## orthorhombic SrCu₂O₃ (space group Cmmm, No. 65), molybdenum-for-strontium substitution, sublattice concentration 1/6
DFT-PBEsol results
lattice constant a: 3.937 Å
lattice constant b: 11.29 Å
lattice constant c: 3.365 Å
mean distance from the doped site to its 8 nearest neighbours: 2.204 Å
change in volume per atom: -4.232 %

## rhombohedral YLu₂ScO₆ (space group R3, No. 146), sulfur-for-oxygen substitution (site 1 of 2), sublattice concentration 1/24
DFT-HSE06 results
lattice constant a: 5.636 Å
lattice constant c: 14.89 Å
mean distance from the doped site to its 4 nearest neighbours: 2.514 Å
change in volume per atom: 2.447 %

## orthorhombic GeCu₂O₄ (space group Fddd, No. 70)
DFT-r2SCAN results
remark: not the ground state
lattice constant a: 7.892 Å
lattice constant b: 7.897 Å
lattice constant c: 9.637 Å

## orthorhombic Ga₃AlP₂As₂ (space group Fmm2, No. 42)
DFT-r2SCAN results
lattice constant a: 7.865 Å
lattice constant b: 7.866 Å
lattice constant c: 11.13 Å

## cubic Ba₃MgO (space group Pm-3m, No. 221), sulfur-for-oxygen substitution, sublattice concentration 1/8
DFT-r2SCAN results
lattice constant a: 5.672 Å
mean distance from the doped site to its 6 nearest neighbours: 3.068 Å
change in volume per atom: 4.466 %

## trigonal CeAl₂Ge₂ (space group P-3m1, No. 164)
DFT-PBEsol results
lattice constant a: 4.240 Å
lattice constant c: 6.777 Å
density: 5.340 g/cm³
mean distance to the nearest neighbour: 2.631 Å
shortest distance between two atoms: 2.532 Å

## MoO₂Cl₂, hydrogen-for-oxygen substitution (site 2 of 2) in a sheet, sublattice concentration 1/8
DFT-HSE06 results
lattice constant a: 3.843 Å
lattice constant b: 8.023 Å
height between the outermost atoms: 4.479 Å
mean distance from the doped site to its nearest neighbour: 1.788 Å
change in area per atom: -0.457 %

## tetragonal NbRh (space group P4/mmm, No. 123), cobalt-for-niobium substitution, sublattice concentration 1/16
DFT-r2SCAN results
lattice constant a: 2.842 Å
lattice constant c: 3.825 Å
mean distance from the doped site to its 12 nearest neighbours: 2.692 Å
change in volume per atom: -1.179 %

## monoclinic BaIrO₃ (space group C2/m, No. 12), antimony-for-iridium substitution (site 3 of 4), sublattice concentration 1/6
DFT-r2SCAN results
lattice constant a: 10.03 Å
lattice constant b: 5.781 Å
lattice constant c: 15.38 Å
mean distance from the doped site to its 6 nearest neighbours: 2.000 Å
change in volume per atom: 1.675 %

## cubic Fr₂PtCl₆ (space group Fm-3m, No. 225), selenium-for-chlorine substitution, sublattice concentration 1/24
DFT-r2SCAN results
lattice constant a: 10.50 Å
mean distance from the doped site to its nearest neighbour: 2.414 Å
change in volume per atom: 0.402 %

## Ga4TeSe3 (space group Pmn21), Br substituting for Te, 1 in 4
r2SCAN+D3(BJ) results
lattice constant a: 3.834 Å
lattice constant b: 16.35 Å
lattice constant c: 6.639 Å
mean distance from the doped site to its 3 nearest neighbours: 2.648 Å
change in volume per atom: -1.185 %

## VMo2S4 (space group P-1), Cr substituting for Mo, 1 in 8
DFT-PBEsol results
lattice constant a: 3.145 Å
lattice constant b: 5.926 Å
lattice constant c: 6.473 Å
mean distance from the doped site to its 6 nearest neighbours: 2.378 Å
change in volume per atom: -0.694 %

## orthorhombic La₃InO₆ (space group Cmc2₁, No. 36), lead-for-indium substitution, sublattice concentration 1/4
DFT-HSE06 results
lattice constant a: 9.459 Å
lattice constant b: 11.90 Å
lattice constant c: 5.857 Å
mean distance from the doped site to its 4 nearest neighbours: 2.200 Å
change in volume per atom: 0.829 %

## tetragonal Ba₂PdCuN (space group P4/mmm, No. 123), carbon-for-nitrogen substitution, sublattice concentration 1/6
DFT-r2SCAN results
lattice constant a: 5.683 Å
lattice constant c: 3.672 Å
mean distance from the doped site to its 2 nearest neighbours: 1.838 Å
change in volume per atom: 0.707 %

## triclinic ordered PbSe₀.₂₅Te₀.₇₅ (space group P-1, No. 2), indium-for-lead substitution (next to 1 Se and 5 Te), sublattice concentration 1/16
DFT-r2SCAN results
lattice constant a: 4.537 Å
lattice constant b: 7.872 Å
lattice constant c: 7.871 Å
mean distance from the doped site to its 6 nearest neighbours: 3.149 Å
change in volume per atom: -0.863 %

## hexagonal BaTaSe₃ (space group P6₃/mmc, No. 194)
DFT-r2SCAN results
lattice constant a: 7.239 Å
lattice constant c: 5.881 Å

## Hf2ZrNbS8 (space group P-3m1)
r2SCAN+D3(BJ) results
lattice constant a: 3.580 Å
lattice constant c: 23.46 Å

## chalcopyrite CdSnAs2 (space group I-42d)
DFT-r2SCAN results
lattice constant a: 6.154 Å
lattice constant c: 12.00 Å
lab value: a = 6.099, c = 11.926 Å (chalcopyrite, powder XRD)

## rhombohedral AcFePb₂O₆ (space group R3, No. 146), bismuth-for-lead substitution (site 2 of 2), sublattice concentration 1/6
DFT-r2SCAN results
lattice constant a: 5.799 Å
lattice constant c: 15.49 Å
mean distance from the doped site to its 6 nearest neighbours: 2.377 Å
change in volume per atom: -0.923 %

## orthorhombic Zr₂BN (space group Cmcm, No. 63)
DFT-r2SCAN results
lattice constant a: 3.370 Å
lattice constant b: 19.08 Å
lattice constant c: 3.207 Å
density: 6.679 g/cm³
mean distance to the nearest neighbour: 2.121 Å
shortest distance between two atoms: 1.821 Å

## Zr4V2C3N3 (space group P3m1), Co substituting for V (next to 6 N), 1 in 6
DFT-r2SCAN results
lattice constant a: 3.218 Å
lattice constant c: 15.31 Å
mean distance from the doped site to its 6 nearest neighbours: 2.223 Å
change in volume per atom: -0.173 %

## tetragonal TbFe₂Si₂ (space group I4/mmm, No. 139), gallium-for-silicon substitution, sublattice concentration 1/10
DFT-PBEsol results
remark: not the ground state
lattice constant a: 3.909 Å
lattice constant c: 9.471 Å
mean distance from the doped site to its 5 nearest neighbours: 2.366 Å
change in volume per atom: 0.978 %

## tetragonal BaTiP₂ (space group P4/nmm, No. 129)
DFT-r2SCAN results
lattice constant a: 4.732 Å
lattice constant c: 9.161 Å
density: 4.002 g/cm³
mean distance to the nearest neighbour: 2.568 Å
mean distance from P to its nearest neighbour: 2.376 Å

## orthorhombic CoC₄N₆ (space group Pnnm, No. 58), iron-for-cobalt substitution, sublattice concentration 1/4
DFT-PBEsol results
lattice constant a: 6.623 Å
lattice constant b: 6.631 Å
lattice constant c: 7.003 Å
mean distance from the doped site to its 4 nearest neighbours: 1.872 Å
change in volume per atom: -2.212 %

## SrIn6Ga2 (space group P4/mmm), Pb substituting for Ga, 1 in 8
DFT-r2SCAN results
lattice constant a: 4.546 Å
lattice constant c: 11.42 Å
mean distance from the doped site to its nearest neighbour: 2.757 Å
change in volume per atom: 2.547 %

## rhombohedral Ti₆VMoC₄ (space group R3m, No. 160)
DFT-r2SCAN results
lattice constant a: 6.001 Å
lattice constant c: 14.69 Å

## beta-B₃Si, chlorine-for-boron substitution (site 2 of 4), sublattice concentration 1/48
DFT-r2SCAN results
lattice constant a: 8.393 Å
lattice constant b: 12.65 Å
lattice constant c: 6.241 Å
mean distance from the doped site to its 6 nearest neighbours: 2.463 Å
change in volume per atom: 1.671 %

## SnGe11 (space group R3), P substituting for Ge (site 2 of 7), 1 in 44
DFT-r2SCAN results
lattice constant a: 7.018 Å
lattice constant c: 20.05 Å
mean distance from the doped site to its 4 nearest neighbours: 2.449 Å
change in volume per atom: -0.005 %

## trigonal Pt₂In₃ (space group P-3m1, No. 164)
DFT-r2SCAN results
lattice constant a: 4.569 Å
lattice constant c: 5.581 Å
lab value: a = 4.53, c = 5.51 Å (D5_13)

## trigonal Ba₃MgFe₂O₉ (space group P-3m1, No. 164)
DFT-r2SCAN results
lattice constant a: 5.577 Å
lattice constant c: 6.847 Å

## tetragonal VNi₂Si₃ (space group P-4m2, No. 115)
DFT-PBEsol results
lattice constant a: 3.785 Å
lattice constant c: 5.501 Å

## BaZrAs2O8 (space group P-3), Bi substituting for As, 1 in 6
DFT-r2SCAN results
lattice constant a: 5.440 Å
lattice constant c: 7.642 Å
mean distance from the doped site to its 4 nearest neighbours: 1.987 Å
change in volume per atom: 4.117 %